Simulation summary

According to r2SCAN+rVV10+SOC, trigonal Be$_{3}$Hg$_{5}$S$_{6}$Se$_{2}$ in P3m1, #156 has a V/N of 21.6 Å³ per atom.

At the PBEsol+D3 level, trigonal MgCdZnO$_{3}$ in P3m1, #156 (at 10 GPa) shows a V/N of 12.3 Å³ per atom.

At the PET-OMat-S (machine-learned potential) level, inverse perovskite Sc$_{3}$InN shows a V/N of 17.9 Å³ per atom. As measured, it has a volume of 17.60 Å³/atom (diffraction).

According to HSE06+D3(BJ), rhombohedral tungsten disulfide (at 0.5 GPa) has a V/N of 16.5 Å³ per atom. When WS2 (R3m) at ambient pressure is measured, the volume is 17.74 Å³/atom (diffraction).